Computed values

With LDA, we obtain for the neutral point defect V_S (site 2 of 6) in ordered MoS1.5Se0.25Te0.25 (P3m1) (36-atom simulation cell, with respect to the elemental phases) (remark: doubtful: it includes the strain energy of another functional's geometry) a formation energy of 3.46 eV. Calculations on the point defect Ti_W in ordered W0.5Mo0.5N (P63/mmc) (substitution level 1/8) with WC (remark: doubtful: it includes the strain energy of another functional's geometry) yield a substitution energy of -3.64 eV. In the lab, Zr3GeO8 (I-42m) shows a volume of 10.91 Å³/atom (diffraction). Calculations on Zr3GeO8 (I-42m) with PBE yield a volume of 11.2 Å³/atom. With PET-OMat-S (machine-learned potential), we obtain for intermetallic AuCu3Sn4 (C2/m) a lowest optical phonon at the zone centre (negative if imaginary) of 51.22 cm⁻¹. Calculations on a (010) slab of PtGe2 (platinum digermanide) (Pnnm) (6.2 Å thin film) with PBEsol yield a surface energy of 1.23 J/m2. Calculations on a (11-20) slab of scandium tantalum carbide ScTaC2 (R-3m) (6.4 Å thin film) with PBE yield a density of states within about 0.2 eV of the Fermi level of 0.191 states/eV per atom. Calculations on the point defect P_C in CSi3 (R-3m) (substitution level 1/8) with GFN1-xTB (tight binding) yield a density of states within about 0.4 eV of the Fermi level of 0.141 states/eV per atom. With vdW-DF-cx, we obtain for the (111) surface of L12 Ni3Fe (Pm-3m) (8.2 Å film) a magnetic moment of 1.21 μB/atom. With PBE+D3(BJ), we obtain for the point defect Bi_Se (site 2 of 3) in ordered NbWS2.5Se1.5 (P3m1) (substitution level 1/9) a substitution energy of 1.49 eV. With WC, we obtain for Sc4InGa2AlN8 (Cm) a hole mass (harmonic mean over directions) of 0.614 m_e and an energy of mixing from Sc4In3AlN8 and Sc4Ga3AlN8 in the Cm structure of 5.566 meV/atom. With PBE0@PBE, we obtain for a (100) slab of ordered GeS0.75Se1.25 (C2) (10.2 Å thin film) a calculated band gap of 2.86 eV. With LDA, we obtain for TaNbWSe5S (Cm) (remark: doubtful: it includes the strain energy of another functional's geometry) an energy of mixing from TaNbWS6 and TaNbWSe6 in the Cm structure of -4.580 meV/atom. With PBEsol, we obtain for a two-dimensional crystal of MoSTe (remark: doubtful) an electron affinity of 4.05 eV. With PBEsol, we obtain for a (11-20) slab of Sn2CGe (R3m) (7.8 Å thin film) an ionization potential of 4.28 eV. Calculations on δ-TiH2 (Fm-3m) with PBE yield a density of states within about 0.4 eV of the Fermi level of 0.456 states/eV per atom. With MS2, we obtain for a (11-20) slab of ordered LiTa0.5Nb0.5O3 (R-3) (10.4 Å thin film) (remark: doubtful: the cells may differ in a second way, such as a distortion that only some of them made, so their differences needn't come from the stated change) an ionization potential of 6.96 eV. Experimentally, Mg0.25Zn0.75O (alloy, wurtzite, P63mc) has a band gap of 3.8 eV (film, 300 K, optical absorption). With HSE06@PBE, we obtain for ordered Mg0.25Zn0.75O (Pm) a calculated band gap of 3.11 eV. With PBE+D3(BJ), we obtain for LuGaO3 (C2/m) a hole mass (harmonic mean over directions) of 1.220 m_e. In the lab, SrTiO3 (Pm-3m) shows a volume of 11.85 Å³/atom (diffraction). With LDA, we obtain for cubic SrTiO3 (Pm-3m) a volume of 11.5 Å³/atom. With PBEsol, we obtain for Pb12S10TeSe (C2/m) (remark: doubtful: it includes the strain energy of another functional's geometry) an energy of mixing from Pb6S5Se and Pb6S5Te in the P2/m structure of 0.920 meV/atom. With r2SCAN, we obtain for the point defect N_O (site 6 of 7) in ordered W0.75Mo0.25O3 (Cm) (doped with 4.17% nitrogen) (remark: doubtful) a largest spin moment on one atom of 0.560 μB. With LDA, we obtain for InGaAl4N6 (Pm) (remark: doubtful) a hole mass (harmonic mean over directions) of 0.702 m_e. With PBE, we obtain for the point defect Zr_W in tungsten ruthenium phosphide WRuP2 (Pmn21) (doped with 25% zirconium) a density of states within about 0.4 eV of the Fermi level of 0.582 states/eV per atom. Calculations on a (10-10) slab of AgHF2 (silver hydrogen difluoride) (R-3m) (5.6 Å thin film) with SevenNet-l3i5 (machine-learned potential) yield a surface energy of 0.25 J/m2. Calculations on Ag substituting for Cd in CdNiTi2O6 (R3) (1 in 4) with PW91 yield a net spin moment of the cell of 9 μB and a largest spin moment on one atom of 1.599 μB. With PBE, we obtain for a (11-20) slab of intermetallic NiCuAl3 (P3m1) (6.1 Å thin film) a work function of 4.57 eV. Calculations on ordered CoBr2.5Cl0.5 (Amm2) with rev-vdW-DF2 yield a density of 4.665 g/cm³, a mean distance to the nearest neighbour of 2.339 Å, a lattice constant a of 5.855 Å, a lattice constant b of 10.87 Å, a lattice constant c of 6.187 Å and a mean distance from Cl to its 2 nearest neighbours of 2.252 Å. Calculations on VSe (vanadium(II) selenide) (P63/mmc) with PBEsol (remark: not the ground state) yield a magnetic moment of 1.03 μB/atom. With PBEsol, we obtain for a film, in (11-20) orientation, of AlBN2 (film thickness ~7 Å, plane indexed on the ordered lattice, In replacing the outermost Al atoms) an ionization potential of 4.13 eV. When the (110) surface of GaAs (F-43m) is measured, the electron affinity is 4.07 eV (single crystal, (110) face, photoelectric threshold minus gap). With MS2, we obtain for a (110) slab of zinc-blende gallium monoarsenide (22.4 Å thin film) an electron affinity of 4.21 eV. With MACE-MPA-0 (machine-learned potential), we obtain for MgCdO2 (Pm) a shear modulus (Hill average) of 29.49 GPa, a Young's modulus (Hill average) of 80.10 GPa, a highest zone-centre vibration of the computed cell of 558.5 cm⁻¹, a Poisson's ratio (Hill average) of 0.358, a longitudinal speed of sound in a polycrystal of 5.264 km/s and a transverse speed of sound in a polycrystal of 2.473 km/s. Calculations on a (110) slab of intermetallic TaMoCo2 (Pmmm) (8.6 Å thin film) with r2SCAN yield a density of states within about 0.2 eV of the Fermi level of 1.139 states/eV per atom.